DFT results

Compound & Symmetry & System & Functional & Remark & Result & expt. \\
\hline
zinc-blende cadmium sulfide & F$\bar{4}$3m & - & AFQMC & - & volume 24.9 Å^3/atom & volume 24.81 Å³/atom (diffraction) \\
Pd$_8$TeS & P$\bar{4}$ & -0.8% biaxial strain in the (001) plane & DFT-r2SCAN & without LO-TO splitting & highest-frequency Γ mode without LO–TO splitting 269 1/cm & - \\
La$_3$Y$_3$Bi$_3$TeSe$_2$ & Cm & - & PET-MAD-S 1.6 (machine-learned potential) & - & bulk modulus B 55 GPa & - \\
Zr2S3Te & P3m1 & -0.5% biaxial strain in the (0001) plane & r2SCAN+rVV10 & - & lowest optical-branch frequency at the BZ center (negative for an imaginary mode) 26.44 1/cm & - \\
ZrNbSn$_2$Sb$_2$ & P4mm & - & DFT-PBEsol & - & lowest optical-branch frequency at the BZ center (negative for an imaginary mode) 84.98 1/cm & - \\
B2 ScRu & - & - & DFT (LDA) & - & DOS within ~0.4 eV of E$_F$ 0.876 states/eV per atom & - \\
Ca$_2$BiSb$_2$ & Immm & - & MACE-MPA-0 (machine-learned potential) & - & enthalpy of formation -0.70 eV per atom & - \\
Cu$_3$Ag & I4/mmm & on the lattice of Cu3In & DFT-PBEsol & - & theoretical VBM–CBM gap 0.00 eV & - \\
TaWCN & Pmn2$_1$ & - & DFT-r2SCAN & - & enthalpy of formation -0.52 eV per atom & - \\
CsRb$_3$Tl$_2$Ag$_2$Te$_4$ & Pm & - & DFT-PBEsol & - & electron effective mass 0.38 m0 & - \\
MgO & P63/m & - & DFT-r2SCAN & - & G$_{Hill}$ 37.37 GPa; isotropic Young's modulus in the Voigt–Reuss–Hill (VRH) scheme 99.95 GPa; C$_{11}$ 137.1 GPa; C$_{12}$ 65.06 GPa; C$_{13}$ 89.63 GPa & MgO (Fm-3m): shear modulus 131 GPa, Young's modulus 310 GPa (at room temperature, on a single crystal) \\
Cs2LiTlCl6 & Fm-3m & +1.5% biaxial strain in the (001) plane & DFT-r2SCAN & without LO-TO splitting & highest-frequency Γ mode without LO–TO splitting 260 1/cm & - \\
CaGeSeO$_6$ & P312 & - & DFT-PBEsol & doubtful & hole effective mass (harmonic mean over directions) 5.511 m0 & - \\
ScPt$_2$Zn & I4/mmm & -1.5% uniaxial strain along [100] & DFT-PBEsol & without LO-TO splitting & highest-frequency Γ mode without LO–TO splitting 274 1/cm & - \\
HfGeO$_4$ (hafnium germanate) & Cmmm & +3% biaxial strain in the (001) plane & vdW-DF-cx & - & theoretical E$_g$ (direct) 1.520 eV & - \\
Ba$_2$ZrPbO$_6$ & Fm$\bar{3}$m & - & DFT-r2SCAN & - & theoretical VBM–CBM gap 2.79 eV & - \\
Hf4TeSe3 & C2 & - & DFT-r2SCAN & - & maximum zone-centre vibrational frequency of the computational cell 228.2 1/cm; HfSe–HfTe mixing energy (I41md endmembers as reference) 42.54 meV atom⁻¹ & - \\
ZrRhPdAu & Pmmm & - & DFT-r2SCAN & - & volume 16.3 Å^3/atom & - \\
Cs$_5$H$_4$F & R$\bar{3}$m & - & r2SCAN+D3(BJ) & - & enthalpy of formation -0.82 eV per atom & - \\
NaHf$_2$N$_3$ & P$\bar{3}$m1 & - & DFT-HSE06 & - & lowest optical-branch frequency at the BZ center (negative for an imaginary mode) 70.37 1/cm & - \\
Mn3Pb & Fm-3m & - & MACE-MPA-0 (machine-learned potential) & not the ground state & bulk modulus B 79 GPa & - \\
L10 MnPd & P4/mmm & -0.5% biaxial strain in the (001) plane & PBEsol+DMFT & - & largest lasting magnetic moment of any d shell in the paramagnetic regime 3.960 μB; maximum short-time (τ = 0) d-shell moment 4.044 μB & - \\
Mg$_2$Zn$_2$SSe$_3$ & P3m1 & - & PBE0 & - & theoretical E$_g$ (direct) 3.317 eV & - \\
CsTl$_2$I$_3$ & P$\bar{3}$m1 & on the lattice of CsK2I3 & DFT-r2SCAN & without LO-TO splitting & highest-frequency Γ mode without LO–TO splitting 80 1/cm & - \\
HfZrSn$_2$S$_8$ & Cm & - & HISS & doubtful: it includes the strain energy of another functional's geometry & ZrSnS$_4$–HfSnS$_4$ mixing energy (P3m1 endmembers as reference) 0.142 meV atom⁻¹ & - \\
Cs$_2$GeSeTe & P2$_1$/m & - & DFT-HSE06 & - & theoretical VBM–CBM gap 1.28 eV & - \\
K$_2$Li$_2$TiTe$_4$ & C222 & - & DFT-PBEsol & without LO-TO splitting & highest-frequency Γ mode without LO–TO splitting 387 1/cm & - \\
GaAlP$_2$ & R3m & - & DFT-PBEsol & - & hole effective mass (harmonic mean over directions) 0.288 m0; G$_{Hill}$ 46.84 GPa; isotropic Young's modulus in the Voigt–Reuss–Hill (VRH) scheme 117.1 GPa; C$_{11}$ 145.7 GPa; C$_{12}$ 46.48 GPa & - \\
W$_5$Mo & Cmmm & - & DFT-HSE06 & - & theoretical VBM–CBM gap 0.00 eV & - \\
AgCuHgSnS$_4$ & I$\bar{4}$ & +1.5% biaxial strain in the (100) plane, other dimensions held & DFT-HSE06 & - & theoretical E$_g$ (direct) 0.778 eV; E$_{strained}$ − E$_{unstrained}$ 3.995 meV atom⁻¹; average in-plane normal stress (+ tensile, − compressive) 1.804 GPa & - \\
CH4 & I-43m & at 0.5 GPa & HSE06+D3 & doubtful: two programs disagree under rVV10 & volume 8.5 Å^3/atom & - \\
CuAgB$_2$S$_4$ & I$\bar{4}$ & +1.2% biaxial strain in the (100) plane & HSE06+BSE & - & real part of the complex refractive index at 589 nm with excitonic effects 2.882 & - \\